Simulation summary

Calculations on C4H16Mn2N2O14P2 (P21/c) with r²SCAN+U+rVV10 yield an atomic volume of 8.8 Å³/atom. With r2SCAN, we obtain for orthorhombic Ba(ClO4)2 (Fddd) an atomic volume of 13.9 Å³/atom. As measured, Ba(ClO4)2 (Fddd) has a volume of 13.84 Å³/atom (298 K, diffraction). Calculations on tetragonal Ca2Ni4IrSb3 (P-4m2) with r2SCAN yield an atomic volume of 18.5 Å³/atom. Calculations on Sr2Rh3As4 (P4mm) with r2SCAN yield an atomic volume of 20.3 Å³/atom. With r²SCAN+rVV10, we obtain for tetragonal AcOI (P4/nmm) an atomic volume of 27.8 Å³/atom. With r2SCAN, we obtain for BaNpVO6 (P312) an atomic volume of 15.8 Å³/atom. With r2SCAN, we obtain for trigonal Rb3SrNp2O9 (P-3m1) an atomic volume of 16.9 Å³/atom. With r2SCAN, we obtain for K2AuPO4 (P21/m) an atomic volume of 16.9 Å³/atom. Calculations on Tl3SmHo2S6 (C2/m) with r²SCAN+rVV10 yield an atomic volume of 25.9 Å³/atom. With r2SCAN, we obtain for tetragonal BaMgSn (P4/nmm) an atomic volume of 33.3 Å³/atom. With r2SCAN, we obtain for triclinic Ni13As2 (P-1) an atomic volume of 11.0 Å³/atom. With r2SCAN, we obtain for rhombohedral CaReF6 (R-3) an atomic volume of 16.5 Å³/atom. With r²SCAN+U+rVV10, we obtain for trigonal Cs3AgMn2Br8 (P-3m1) an atomic volume of 36.0 Å³/atom. Calculations on Pd5Pt4Si4 (I4/m) with r2SCAN yield an atomic volume of 14.4 Å³/atom. Calculations on Au6ZnSb (P4/mmm) with r2SCAN yield an atomic volume of 18.2 Å³/atom. Calculations on rhombohedral LaEu3Al8 (R3m) with r2SCAN yield an atomic volume of 21.8 Å³/atom. Calculations on monoclinic Ag5Al (C2/m) with r2SCAN yield an atomic volume of 16.9 Å³/atom. With r2SCAN, we obtain for triclinic Ni4Pt7Al (P-1) an atomic volume of 13.8 Å³/atom. With r2SCAN, we obtain for orthorhombic LiPuHfS4 (Imma) an atomic volume of 23.9 Å³/atom. With r2SCAN, we obtain for Ca2Pt4Ga3Sb (P-4m2) an atomic volume of 19.7 Å³/atom. With r2SCAN, we obtain for tetragonal Li2Zr2Ni2GaAl (P-4m2) an atomic volume of 14.2 Å³/atom. Calculations on tetragonal MnNiCu2 (I-4m2) with r2SCAN yield an atomic volume of 11.8 Å³/atom. Calculations on CaBi2B4O10 (P-1) with r2SCAN yield an atomic volume of 11.8 Å³/atom. With r²SCAN+U, we obtain for rhombohedral MgCrF6 (R-3) an atomic volume of 12.0 Å³/atom. As measured, it has a volume of 12.29 Å³/atom (diffraction).